Calculated properties

crystal & symmetry & method & average volume per atom [A^3/atom] & measured \\
\hline
Ga2Mo5Ti & P-4m2 & r²SCAN & 15 & - \\
LiVO4C & P21/c & r2SCAN+U & 10 & - \\
Zn6CuRh5 & Immm & r²SCAN & 13 & - \\
strontium orthostannate & Pbam & r²SCAN & 15 & - \\
Hg3SiTe2F6 & C2/m & r2SCAN+rVV10 & 19 & - \\
V3C & Cmcm & r²SCAN & 11 & - \\
ThBaNa2Te4 & P2/m & r2SCAN+rVV10 & 36 & - \\
C14H22Cu3O16S2 & P-1 & r2SCAN+rVV10 & 10 & - \\
RbCoH4 & C2/m & r²SCAN & 12 & - \\
K2Cu3(SeO3)4 & P-1 & r2SCAN+U & 15 & - \\
BaAu2InGe & P4/nmm & r²SCAN & 24 & - \\
Sn3Rh4ScLa2 & P-4m2 & r²SCAN & 22 & - \\
Au2Pd6Mn & P-1 & r²SCAN & 16 & - \\
Na2AuO2 & I4/mmm & r²SCAN & 15 & - \\
InCsP2S7 & C2 & r2SCAN+rVV10 & 26 & - \\
Bi2DyO4Cl & P4/mmm & r²SCAN & 17 & volume = 16.52 Å³/atom (diffraction) \\
MnTmKTe3 & Cmcm & r2SCAN+rVV10 & 32 & - \\
Ti3TaGe2C2 & P3m1 & r²SCAN & 13 & - \\
FeNbSi & P21/m & r²SCAN & 14 & - \\
AlGa4Ni & I4/mcm & r²SCAN & 16 & - \\
La2ScPt7P3 & I-4m2 & r²SCAN & 18 & - \\
GaZnZr4N2 & P-6m2 & r²SCAN & 16 & - \\
Pd4Ba3Ge4 & Immm & r²SCAN & 24 & - \\
MoCsBr6 & C2/c & r2SCAN+U+rVV10 & 32 & - \\